First-principles data

PBEsol+DMFT at 600 K with a fixed double counting gives the cobalt aluminum silicide Co2AlSi2 in P3m1, trigonal (double counting: fixed, kelvin: 600) a magnetic ions' share of the states at the poorer edge of the gap by DMFT, taken as 0 if there is no gap or a wide band sets it of 0.0 %.
r2SCAN meta-GGA predicts that the titanium molybdenum nitride TiMo2N2 in P-3m1, trigonal (non-spin-polarized) has a volume of 11.0 Å³/atom.
r2SCAN meta-GGA predicts that KNa3Mg4F12 in Im-3 has a volume of 11.6 Å³/atom.
r2SCAN+U predicts that the lithium cobalt chromium oxide Li4Co3CrO8 in R-3m, rhombohedral has a calculated least direct gap of 2.35 eV.
r2SCAN meta-GGA gives K2Pd3Te4 in Fmmm a calculated band gap of 0.36 eV.
GGA-PBE gives titanium(IV) sulfide (TiS2) in Pnma, orthorhombic a volume of 17.9 Å³/atom. Experimentally, TiS2 (C2/m) has a volume of 39.12 Å³/atom (diffraction).
a learned potential, on a structure that the potential relaxed and DFT didn't predicts that C2 La1 O6 Y1 in Cm, monoclinic has a volume by a learned potential, on a structure that it relaxed and DFT didn't of 12.55 Å³ per atom, a formation energy by a learned potential, on a structure that it relaxed and DFT didn't of -2.677 eV per atom and an energy above rivals by a learned potential, on a structure that it relaxed and DFT didn't of 119 meV per atom.
DD-r2SCANH with spin-orbit coupling predicts that cubic double perovskite Ba2BiTaO6 has a calculated band gap of 3.57 eV. Experimentally, Ba2BiTaO6 (R-3) has a band gap of 3.2 eV (film, 40 nm, optical absorption).
r2SCAN+rVV10 predicts that Cs2AgAu in Fm-3m has a volume of 38.6 Å³/atom.
r2SCAN+D4 predicts that Cl2 H2 O5 in Cm, monoclinic has a volume of 13.7 Å³/atom.
r2SCAN meta-GGA gives ordered K0.5Na0.5LaO2 in I-4m2, tetragonal a density of 4.85 g/cm³, an energy above competing phases of 59 meV/atom and a cohesive energy of 5.46 eV/atom.
r2SCAN meta-GGA gives the scandium beryllium silicide ScBeSi in I4_1md, tetragonal a formation energy of -0.61 eV/atom.
GGA-PBE gives the cerium cobalt boride CeCo3B2 in P6/mmm, hexagonal a shear modulus of 114 GPa and a Young's modulus of 290 GPa.
r2SCAN meta-GGA gives C1 O1 Ti2 in C2/m, monoclinic a bulk modulus of 239 GPa.
r2SCAN meta-GGA predicts that BaZrF6 in Fm-3m has a formation energy of -4.09 eV/atom.
HSE06 hybrid DFT gives the cadmium hafnium oxide Cd3Hf2O7 in Cmc2_1, orthorhombic a calculated band gap of 3.47 eV.
HSE06+D3 gives GaSe in C2/m an energy above competing phases of 20 meV/atom.
spin-polarised G0W0@r2SCAN gives As2 Ba1 Ni2 O8 in R-3, rhombohedral a margin from the conduction edge up to the lowest empty d level by G0W0 from r2SCAN of 0.48 eV.
r2SCAN meta-GGA gives Sr2ReTcO6 in I4/m a largest atomic moment of 1.42 μB and a magnetisation of 0.00 T.
r2SCAN meta-GGA gives the potassium lithium aluminum fluoride KLi2AlF6 in R-3, rhombohedral a volume of 13.0 Å³/atom.
r2SCAN meta-GGA gives LiAlS2 in Pna21 an electronic permittivity by r2SCAN of 3.99.
r2SCAN meta-GGA predicts that Au1 Cs1 O8 Se2 in C2/m, monoclinic has a net magnetic moment of 0.00 μB/atom.
r2SCAN+rVV10 gives the cesium tantalum arsenide CsTaAs2 in I-42d, tetragonal a formation energy of -0.35 eV/atom.
r2SCAN meta-GGA gives W3ReB4 in Imm2 (no spin) a bulk modulus of 363 GPa.